DFT results

formula & space group & experimental value & theory & remark & volume [Å³ per atom] \\
\hline
LBO (LiB3O5) & Pna21 & volume = 9.11 Å³/atom (198 K, diffraction) & r²SCAN+rVV10 & - & 8.8 \\
spinel Cr$_2$CdO$_4$ & - & volume = 11.34 Å³/atom (diffraction) & revPBE+D3 & - & 11.5 \\
KF & Fm-3m & volume = 19.11 Å³/atom (diffraction) & HSE06+D3 & - & 18.3 \\
weissbergite (TlSbS$_2$) & - & volume = 26.66 Å³/atom (diffraction) & MS2 & - & 27.1 \\
antiperovskite Fe$_4$N & - & Fe4N (P-43m): volume = 10.89 Å³/atom (diffraction) & revTPSS & - & 10.6 \\
perovskite MnEuO$_3$ & - & volume = 11.67 Å³/atom (diffraction) & r2SCAN meta-GGA & - & 11.2 \\
Y$_2$C electride & R$\bar{3}$m & volume = 22.71 Å³/atom (diffraction) & revPBE & - & 23.5 \\
W$_2$BiSmO$_9$ & Pnma & volume = 14.09 Å³/atom (293 K, diffraction) & r2SCAN meta-GGA & - & 14.2 \\
KB$_3$O$_5$ & P2$_1$/c & - & RPBE & - & 13.4 \\
CsCl-type TmCd & Pm-3m & volume = 24.21 Å³/atom (diffraction) & r²SCAN+D4 & - & 24.4 \\
L12 Pd$_3$Y & Pm$\bar{3}$m & volume = 16.89 Å³/atom (diffraction) & r²SCAN0 & - & 17.0 \\
BaCuSeF & P4/nmm & - & vdW-DF3-opt2 & - & 20.1 \\
Pd(IO3)2 & Pbca & volume = 14.76 Å³/atom (293 K, diffraction) & B3LYP & - & 17.9 \\
orthorhombic PdS2 & Pbca & volume = 18.99 Å³/atom (diffraction) & BLYP & it relaxed far from the starting structure & 42.0 \\
Ca$_2$N & R$\bar{3}$m & volume = 24.02 Å³/atom (298 K, diffraction) & rev-vdW-DF2 & - & 23.3 \\
GaPd$_2$ & Pnma & volume = 14.54 Å³/atom (diffraction) & r2SCAN meta-GGA & - & 14.6 \\